First-principles data

Cd2Hg2SSe3 in P3m1
functional: Stillinger-Weber (force field)
remark: without LO-TO splitting
ω_max(Γ): 341 1/cm

NiCu6Al in P4/mmm
functional: EAM (force field)
remark: without LO-TO splitting
ω_max(Γ): 297 1/cm

monoclinic BaAsBS4 in C2/m, No. 12
functional: PET-MAD-S 1.6+D3(BJ) (machine-learned potential)
remark: without LO-TO splitting
ω_max(Γ): 956 1/cm

monoclinic InAg2Sn4 in C2/m, No. 12
functional: HSE06
remark: without LO-TO splitting
ω_max(Γ): 134 1/cm

orthorhombic Hg7Cu in Cmmm, No. 65
functional: r2SCAN
remark: without LO-TO splitting
ω_max(Γ): 120 1/cm

tetragonal HfVCoSi2 in I-4m2, No. 119
functional: MACE-MPA-0 (machine-learned potential)
remark: without LO-TO splitting
ω_max(Γ): 563 1/cm

orthorhombic YBO2Se in Cmc2_1, No. 36
functional: SG4
remark: without LO-TO splitting
ω_max(Γ): 1474 1/cm

monoclinic Nb2V2C3 in C2/m, No. 12
functional: PBEsol
remark: without LO-TO splitting
ω_max(Γ): 721 1/cm

MgCrMn2B4 in Pmmm
functional: SevenNet-0 (machine-learned potential)
remark: without LO-TO splitting
ω_max(Γ): 924 1/cm

tetragonal Ba4Sn in I4/m, No. 87
functional: HSE06
remark: without LO-TO splitting
ω_max(Γ): 100 1/cm

tetragonal TiTaNiGe5 in P4/mmm, No. 123
functional: SevenNet-0 (machine-learned potential)
remark: without LO-TO splitting
ω_max(Γ): 258 1/cm

cubic HfMnPtRh in F-43m, No. 216
functional: PET-OMat-S (machine-learned potential)
remark: without LO-TO splitting
ω_max(Γ): 180 1/cm

tetragonal SrMg2Zn2 in I4/mmm, No. 139
functional: PBEsol
remark: without LO-TO splitting
ω_max(Γ): 242 1/cm

cubic zirconium dodecaboride (ZrB12) in Fm-3m, No. 225
functional: PET-OMat-S (machine-learned potential)
remark: without LO-TO splitting
ω_max(Γ): 1109 1/cm
experimental value: highest zone-centre phonon 1090 cm⁻¹ (single crystal, polarised Raman scattering)

hexagonal Au2Bi3 in P6_3/mmc, No. 194
functional: PET-OMat-S (machine-learned potential)
remark: without LO-TO splitting
ω_max(Γ): 109 1/cm

orthorhombic SrSnSe2 in Pmc2_1, No. 26
functional: PBEsol
remark: without LO-TO splitting
ω_max(Γ): 165 1/cm

tetragonal Ca2AgCuS2F2 in P-4m2, No. 115
functional: PET-MAD-S 1.6 (machine-learned potential)
remark: without LO-TO splitting
ω_max(Γ): 344 1/cm

MgPb3Sn2S6 in P3m1
functional: PET-OMat-S (machine-learned potential)
remark: without LO-TO splitting
ω_max(Γ): 270 1/cm

tetragonal LuCrRh6 in P4/mmm, No. 123
functional: MACE-MPA-0 (machine-learned potential)
remark: without LO-TO splitting
ω_max(Γ): 205 1/cm

orthorhombic CaMg2Ru in Cmcm, No. 63
functional: SevenNet-l3i5 (machine-learned potential)
remark: without LO-TO splitting
ω_max(Γ): 275 1/cm

monoclinic Co2PtNi8 in C2/m, No. 12
functional: MACE-MPA-0 (machine-learned potential)
remark: without LO-TO splitting
ω_max(Γ): 248 1/cm

triclinic C22H4F8O2 in P-1, No. 2
functional: r2SCAN+D3(BJ)
remark: without LO-TO splitting
ω_max(Γ): 3226 1/cm

tetragonal MoRu5Si4 in P4/mmm, No. 123
functional: PBEsol
remark: without LO-TO splitting
ω_max(Γ): 465 1/cm

orthorhombic Co3PtCu3 in Imm2, No. 44
functional: PET-OMat-S (machine-learned potential)
remark: without LO-TO splitting
ω_max(Γ): 256 1/cm